With r²SCAN, we obtain for Sc3GeTe2 in Immm a mean atomic volume of 24.1 A^3/atom. With r²SCAN, we obtain for Y3As2Bi in P-3m1 ((0001) biaxial strain, ε = -0.8%) a mean atomic volume of 26.5 A^3/atom. Calculations on KYIn2I3Cl3 in P1 with LDA (remark: doubtful: it relaxed to a cell whose proportions differ from the given one's by over 8%) yield a mean atomic volume of 34.0 A^3/atom. With BEEF-vdW, we obtain for ordered Sr0.5Ca0.5Cu in Amm2 a mean atomic volume of 27.0 A^3/atom. Calculations on MgIn4GaO8 in R3m with r²SCAN yield a mean atomic volume of 12.9 A^3/atom. Calculations on Cu2ZnSiSe2Te2 in Fmm2 (under uniaxial strain of -1% in the [001] direction) with HSE yield a mean atomic volume of 24.1 A^3/atom. Calculations on Zr2SSeTe2 in P3m1 ((0001) biaxial strain, ε = -1%) with rVV10 yield a mean atomic volume of 27.7 A^3/atom. With MS0, we obtain for W3Rh in Pm-3m a mean atomic volume of 15.1 A^3/atom. Calculations on ordered Ba0.75Sr0.25 in I4/mmm with GGA-PBEsol yield a mean atomic volume of 57.2 A^3/atom. Calculations on BaAu2O2 in I4_1/amd with SCAN+rVV10 yield a mean atomic volume of 18.8 A^3/atom. Calculations on CaIrRuGe2 in I-4m2 with revTPSS yield a mean atomic volume of 17.8 A^3/atom. With r²SCAN, we obtain for rock-salt BP a mean atomic volume of 10.1 A^3/atom. Experiment gives BP (F-43m) a volume of 11.77 Å³/atom (diffraction). Calculations on MoCrB2 in Amm2 with PET-OMat-S (machine-learned potential) yield a mean atomic volume of 9.4 A^3/atom. Calculations on ZnO in R3m with r²SCAN yield a mean atomic volume of 11.8 A^3/atom. In experiments on ZnO (P63mc), the volume is 11.90 Å³/atom (293 K, diffraction). Calculations on Be4S3O in P-43m with AM05 yield a mean atomic volume of 12.1 A^3/atom. With MACE-MPA-0 (machine-learned potential), we obtain for HfGaSe in P4/nmm a mean atomic volume of 19.0 A^3/atom. Calculations on Ge3Si11 in I-4m2 with PET-OMat-S (machine-learned potential) yield a mean atomic volume of 21.0 A^3/atom. With MACE-MPA-0 (machine-learned potential), we obtain for ordered Mg0.75Cd0.25Se in R-3m a mean atomic volume of 21.6 A^3/atom. Calculations on ordered In0.5Al0.5N in R-3m (under 7.5 GPa) with GGA-PBEsol yield a mean atomic volume of 10.1 A^3/atom. Calculations on YFe2GeSi in I4mm ((001) biaxial strain, ε = +1.5%) with mBEEF (remark: doubtful: it relaxed to a cell whose proportions differ from the given one's by over 8%) yield a mean atomic volume of 16.2 A^3/atom. With optPBE-vdW, we obtain for In2GaTe2Se in P-3m1 a mean atomic volume of 28.3 A^3/atom. Calculations on Hg4MgSe2Te3 in Imm2 with r²SCAN yield a mean atomic volume of 32.5 A^3/atom. With r²SCAN+D3(BJ), we obtain for 1T-HfTe2 a mean atomic volume of 30.8 A^3/atom. Calculations on Cs2GeCl5I in I4mm (-0.75% biaxial strain in the (110) plane) with r²SCAN yield a mean atomic volume of 33.0 A^3/atom.